Simulation summary

MACE-MPA-0 (machine-learned potential) predicts that In3As2Sb (Imm2, No. 44) has a mean atomic volume of 31.8 Å^3/atom.
rev-vdW-DF2 predicts that ZrPtSe4 (P2/m, No. 10) (at 1.5 GPa) has a mean atomic volume of 22.2 Å^3/atom.
PBEsol gives InAgB2C2 (P-3m1) a mean atomic volume of 10.9 Å^3/atom.
r2SCAN gives W2GeSi3 (Pm) (-3% uniaxial strain along [001]) a mean atomic volume of 13.5 Å^3/atom.
In experiments on HfGeO4 (I41/a), the volume is 10.34 Å³/atom (diffraction). PET-OMat-S (machine-learned potential) predicts that hafnium germanate (HfGeO4) (P4/mmm, No. 123) has a mean atomic volume of 10.3 Å^3/atom.
revPBE predicts that W2Ti2Si3Ge (Pmm2, No. 25) (+1% biaxial strain in the (010) plane) has a mean atomic volume of 15.5 Å^3/atom.
PBEsol gives InBN2 (P-4m2, No. 115) a mean atomic volume of 9.9 Å^3/atom.
PET-OMat-S (machine-learned potential) gives AgNiAl2 (P-6m2) a mean atomic volume of 14.6 Å^3/atom.
Experiment gives LuCu2In (Fm-3m) a volume of 17.24 Å³/atom (diffraction). PBEsol predicts that L21 LuCu2In has a mean atomic volume of 16.7 Å^3/atom.
PBE gives Co4Pd (Cmcm) (+1.5% uniaxial strain along [100]) a mean atomic volume of 12.0 Å^3/atom.
GFN1-xTB (tight binding) predicts that Zr3S4 (Cmmm, No. 65) (-3% biaxial strain in the (100) plane) has a mean atomic volume of 21.3 Å^3/atom.
GFN1-xTB (tight binding) predicts that GaAlPAs (Pmm2) (+0.5% biaxial strain in the (001) plane) has a mean atomic volume of 22.3 Å^3/atom.
PBE gives ordered Sn0.5Ge0.5O2 (Cmmm, No. 65) (+0.8% uniaxial strain along [100]) a mean atomic volume of 11.2 Å^3/atom.
PBE gives Mg2SnSe2Te (P3m1) (at 1.5 GPa) a mean atomic volume of 24.4 Å^3/atom.
As measured, PbS (Fm-3m) has a volume of 26.06 Å³/atom (250 K, diffraction). RPBE gives galena (lead sulfide) (Fm-3m, No. 225) a mean atomic volume of 28.0 Å^3/atom.
PBEsol predicts that NaMg14V (P-6m2, No. 187) has a mean atomic volume of 22.3 Å^3/atom.
Measurements on Li (Im-3m) find a volume of 21.05 Å³/atom (20 K, diffraction). PBEsol gives lithium (Li) (Im-3m, No. 229) a mean atomic volume of 20.3 Å^3/atom.
rev-vdW-DF2 predicts that NbMoS2Se2 (P3m1, No. 156) has a mean atomic volume of 19.9 Å^3/atom.
MACE-MPA-0 (machine-learned potential) gives InScO3 (P63/mmc) a mean atomic volume of 13.2 Å^3/atom.
PBE gives IrCo3GeSi3 (R3, No. 146) (at 7.5 GPa) a mean atomic volume of 11.6 Å^3/atom.
PBEsol predicts that Ge3Si (Cm) (-3% biaxial strain in the (001) plane) has a mean atomic volume of 21.3 Å^3/atom.
r2SCAN gives NiGeAs (F-43m, No. 216) a mean atomic volume of 16.0 Å^3/atom.
Experimentally, BaH2 (Pnma) has a volume of 18.54 Å³/atom (diffraction). PBEsol gives orthorhombic barium hydride a mean atomic volume of 17.6 Å^3/atom.
LDA predicts that LuZn3PAs2 (P-6m2, No. 187) has a mean atomic volume of 23.8 Å^3/atom.